DFT results

At the PBEsol level, Ga4Bi3Sb (P-43m) shows an atomic volume of 30.9 Å3/atom. According to PET-MAD-S 1.6+D3(BJ) (machine-learned potential), BiSb3S4F4 (Pm) has an atomic volume of 18.7 Å3/atom. At the HSE06 level, Ga₄N₂PAs (#121) shows an atomic volume of 16.0 Å3/atom. At the PET-OMat-S+D3(BJ) (machine-learned potential) level, AlCd₂NaSe₄ (#82) (under an applied pressure of 2 GPa) shows an atomic volume of 26.3 Å3/atom. According to r²SCAN, Sn₂SiGe₂ (#160) has an atomic volume of 26.9 Å3/atom. At the PBEsol level, CoIrV₆ (#200) shows an atomic volume of 12.7 Å3/atom. According to r2SCAN-L, SrAgSi3 (I4mm) (-1.2% biaxial strain in the (110) plane) has an atomic volume of 19.7 Å3/atom. According to r²SCAN, PdBaGe₃ (#42) has an atomic volume of 21.8 Å3/atom. At the PET-MAD-S 1.6 (machine-learned potential) level, Ru₄Ti (#87) shows an atomic volume of 14.0 Å3/atom. According to r2SCAN+rVV10, GeSiO₄ (#17) has an atomic volume of 14.8 Å3/atom. According to LDA, In₂AlAs₂Bi (#44) has an atomic volume of 28.9 Å3/atom. At the optPBE-vdW level, Pd₂La (#227) shows an atomic volume of 20.6 Å3/atom. According to PBEsol, Na₃Cs₃As₂ (#166) has an atomic volume of 39.1 Å3/atom. At the r2SCAN+SOC level, Hf4Nb3 (I4/mmm) shows an atomic volume of 20.3 Å3/atom. According to vdW-DF3-opt1, VZrTa₁₀ (#12) has an atomic volume of 17.6 Å3/atom. At the PBEsol level, AuKRbP (#11) shows an atomic volume of 28.8 Å3/atom. At the HSE06+D3 level, TiAs2O6ClF (P3) shows an atomic volume of 17.1 Å3/atom. At the r²SCAN level, Al₃PAsSb (#8) (under an applied pressure of 0.5 GPa) shows an atomic volume of 23.9 Å3/atom. At the rev-vdW-DF2 level, BaLaCu4 (P6/mmm) shows an atomic volume of 22.4 Å3/atom. At the PBEsol level, tin monoxide (SnO) (#198) shows an atomic volume of 17.5 Å3/atom. In experiments on SnO (P4/nmm), the volume is 17.46 Å³/atom (diffraction). According to r²SCAN, Al₂GaP₃ (#156) has an atomic volume of 20.4 Å3/atom. According to r2SCAN+rVV10, Ge₃P₄ (#227) has an atomic volume of 19.1 Å3/atom. At the PBEsol level, arsenic(III) oxide (As₂O₃) (#159) (under an applied pressure of 2.5 GPa) shows an atomic volume of 13.1 Å3/atom. Experimentally, As2O3 (P21/c) at ambient pressure has a volume of 15.41 Å³/atom (diffraction). According to SevenNet-l3i5 (machine-learned potential), L21 SnPd₂Hf (under biaxial strain of +0.8% in the (001) plane) has an atomic volume of 18.1 Å3/atom.